Computed values

* tetragonal Ag5FCl4 (space group I4/mmm, No. 139), +2% biaxial strain parallel to (100): PBEsol volume per atom 20.6 Å3/atom
* trigonal NbSiC2 (space group P3m1, No. 156): PBEsol volume per atom 12.1 Å3/atom
* monoclinic ZrGe2SiO8 (space group C2, No. 5), ordered C2 structure with 100% unlike-atom pairs: SevenNet-0 (machine-learned potential) volume per atom 18.1 Å3/atom
* Sn3Ge5 (space group Pm): GFN1-xTB (tight binding) volume per atom 27.2 Å3/atom
* cubic Mo2Ni (space group Fm-3m, No. 225), 3 GPa: LDA volume per atom 14.8 Å3/atom
* monoclinic PtPd2NiSi4 (space group Pm, No. 6), +0.8% biaxial strain parallel to (100): PET-OMat-S (machine-learned potential) volume per atom 14.5 Å3/atom
* rhombohedral TiNiSi4 (space group R-3m, No. 166), -1.5% axial strain in the [1-100] direction: SevenNet-0 (machine-learned potential) volume per atom 15.0 Å3/atom
* orthorhombic Ca2Si (space group Pnma): PBEsol volume per atom 26.6 Å3/atom
* InN (space group F-43m), -1.5% biaxial strain in the (001) plane: PET-OMAD-S+D3(BJ) (machine-learned potential) volume per atom 15.1 Å3/atom [expt.: unstrained InN (P63mc): volume = 15.39 Å³/atom (diffraction)]
* orthorhombic MnPtNi2 (space group Pmm2, No. 25): SevenNet-0 (machine-learned potential) volume per atom 12.6 Å3/atom
* trigonal TiSn2S5Se (space group P3m1, No. 156): LDA volume per atom 21.1 Å3/atom
* B2 CoGa (space group Pm-3m, No. 221), -3% biaxial strain parallel to (001): PET-MAD-S 1.6 (machine-learned potential) volume per atom 11.3 Å3/atom [expt.: unstrained CoGa (Pm-3m): volume = 11.98 Å³/atom (diffraction)]
* cubic AlAs, 4 GPa: MACE-MPA-0 (machine-learned potential) volume per atom 22.4 Å3/atom [expt.: AlAs (F-43m) at ambient pressure: volume = 22.67 Å³/atom (diffraction)]
* hexagonal ZnSiN2 (space group P-6m2, No. 187): LDA volume per atom 11.1 Å3/atom
* rhombohedral InAlSb2 (space group R3m, No. 160): PW91 volume per atom 32.8 Å3/atom
* rhombohedral Co4GeSi3 (space group R3, No. 146), +1% axial strain in the [0001] direction: GFN1-xTB (tight binding) volume per atom 11.6 Å3/atom
* monoclinic Nb5Ti3N8 (space group P2/m, No. 10), -1% axial strain in the [010] direction: MACE-MPA-0 (machine-learned potential) volume per atom 10.4 Å3/atom
* orthorhombic W2MoO9 (space group Cmmm, No. 65), +1.6% biaxial strain parallel to (001): PBEsol volume per atom 15.5 Å3/atom
* tetragonal SnPb3O4 (space group I4mm, No. 107), +1.2% biaxial strain parallel to (001): rev-vdW-DF2 volume per atom 19.9 Å3/atom
* cubic Ni (space group Fm-3m, No. 225): AM05 volume per atom 10.3 Å3/atom [expt.: volume = 10.94 Å³/atom (diffraction)]
* tetragonal LaCu2Sn2 (space group P4/nmm, No. 129): PBE volume per atom 21.9 Å3/atom [expt.: volume = 20.94 Å³/atom (diffraction)]
* cubic Sb (space group Im-3m, No. 229): SevenNet-0 (machine-learned potential) volume per atom 27.1 Å3/atom [expt.: Sb (R-3m): volume = 30.21 Å³/atom (299 K, diffraction)]
* rhombohedral Zn2SSe (space group R3m, No. 160): PBEsol volume per atom 20.7 Å3/atom
* orthorhombic C2Si3 (space group Imm2, No. 44): r2SCAN volume per atom 11.9 Å3/atom
* monoclinic YNbO4 (space group P21, No. 4): MACE-MPA-0 (machine-learned potential) volume per atom 12.5 Å3/atom [expt.: YNbO4 (C2/c): volume = 12.36 Å³/atom (diffraction)]
* monoclinic SnSi2GeO8 (space group C2, No. 5), +2.4% axial strain in the [010] direction: PBEsol volume per atom 15.6 Å3/atom
* monoclinic Si4CSn3 (space group Pm, No. 6), +2% axial strain in the [010] direction: PBEsol volume per atom 21.7 Å3/atom
* Ta3N5 (space group Cmcm): PBE volume per atom 13.0 Å3/atom [expt.: volume = 12.73 Å³/atom (diffraction)]
* β-GaS (space group P63/mmc, No. 194), +1.5% biaxial strain parallel to (0001): PET-MAD-S 1.6+D3(BJ) (machine-learned potential) volume per atom 21.9 Å3/atom [expt.: unstrained GaS (P63/mmc): volume = 21.57 Å³/atom (diffraction)]
* monoclinic Nb4AsP3 (space group C2, No. 5), +1% axial strain in the [010] direction: PET-OMAD-S (machine-learned potential) volume per atom 16.1 Å3/atom
* orthorhombic In4NP2As (space group Amm2, No. 38), 8 GPa: PBEsol volume per atom 21.2 Å3/atom
* pyrochlore La2Ti2O7 (space group Fd-3m): r2SCAN volume per atom 12.9 Å3/atom [expt.: La2Ti2O7 (P21): volume = 12.65 Å³/atom (diffraction)]